Ca2TiPbO6 (space group Fm-3m) | rSCAN | calculated smallest direct gap: 2.730 eV
SrPdO3 (space group C2/m) | B3PW91 | calculated smallest direct gap: 3.646 eV
MgGa2SeSTe2 (space group P1) | r2SCAN+SOC | calculated smallest direct gap: 1.918 eV
FrBe2BO3F2 (space group R32) | DD-r2SCANH | calculated smallest direct gap: 9.972 eV
ThOHBr (space group R-3m) | LDA | calculated smallest direct gap: 3.505 eV
MgCdSi2P4 (space group I-4) | r²SCAN | calculated smallest direct gap: 1.726 eV
LaScO3 (space group R3c) | HSE06 | calculated smallest direct gap: 5.881 eV [measured: LaScO3 (Pnma): band gap 6.0 eV (onset of optical conductivity)]
Sc2S3 (space group Pbcn) | HSE06 | calculated smallest direct gap: 2.473 eV [measured: Sc2S3 (Fddd): band gap 2.8 eV]
Mg2CdZnO4 (space group P-4m2) | GW (G₀W₀@r2SCAN) | calculated smallest direct gap: 3.244 eV
KLi2VO4 (space group I-42m) | r2SCAN+rVV10 | calculated smallest direct gap: 4.211 eV
HgO2 (space group Pa-3), at 5 GPa | HSE06 (remark: doubtful) | calculated smallest direct gap: 1.011 eV
In4S2Te3Se (space group P1), -1% biaxial strain parallel to (010) | vdW-DF-cx | calculated smallest direct gap: 0.979 eV
YHBrI (space group P63mc), pressure: 3 GPa | LDA | calculated smallest direct gap: 3.000 eV
1T-HfS2 (space group P-3m1) | r2SCAN0 | calculated smallest direct gap: 3.709 eV
Tl2MgGeS4 (space group I-42m) | GW (G₀W₀@HSE06) | calculated smallest direct gap: 1.940 eV
Li2O (space group P42/mnm), uniaxially strained by +1.5% along [100] | HSE06 | calculated smallest direct gap: 5.195 eV
Si7C (space group I-42m), pressure: 5 GPa | r²SCAN | calculated smallest direct gap: 0.527 eV
B2NP (space group P-4m2), +1.2% biaxial strain parallel to (110) | PBEsol | calculated smallest direct gap: 1.036 eV
Pb2Cd2SSe3 (space group Pm), +2.4% shear strain between [001] and [010] | HSE06 | calculated smallest direct gap: 1.130 eV | E_strain: 0.932 meV per atom | shear stress: 0.488 GPa
MgZnO2 (space group R3m), -4.5% uniaxial strain along [11-20], other dimensions held | HSE06 | calculated smallest direct gap: 3.421 eV [measured: MgZnO2 (alloy, P63mc): band gap 4.5 eV (film)]
InGaAlP3 (space group P3m1) | DD-RSH-CAM | calculated smallest direct gap: 1.967 eV
MgZnCdSnSe4 (space group I-4) | GW (G₀W₀@r2SCAN) | calculated smallest direct gap: 2.493 eV
YScIn2N4 (space group I-4m2) | r²SCAN | calculated smallest direct gap: 1.696 eV
hexagonal delafossite YCuO2, uniaxially strained by -1.6% along [0001] | r2SCAN+D3(BJ)-ATM | calculated smallest direct gap: 2.985 eV